| compound | symmetry | functional | result | observed |
|---|---|---|---|---|
| In3CuSr | I4mm | SevenNet-0 (machine-learned potential) | shear modulus (VRH average) 10.08 GPa; Hill Young's modulus EH 27.93 GPa; stiffness matrix element C11 55.81 GPa; stiffness matrix element C12 31.27 GPa; stiffness matrix element C13 35.95 GPa; stiffness matrix element C33 48.85 GPa | - |
| VSn3Se8 | P-3m1 | r²SCAN+SOC | total magnetic moment per atom 0.1 μ_B/atom | - |
| tetragonal zircon BiVO4 | I41/amd | r2SCAN | atomic volume 14 Å³ per atom | volume = 14.63 Å³/atom (diffraction) |
| NbZr5C2As2 | Amm2 | PET-OMat-S (machine-learned potential) | compression modulus 150 GPa | - |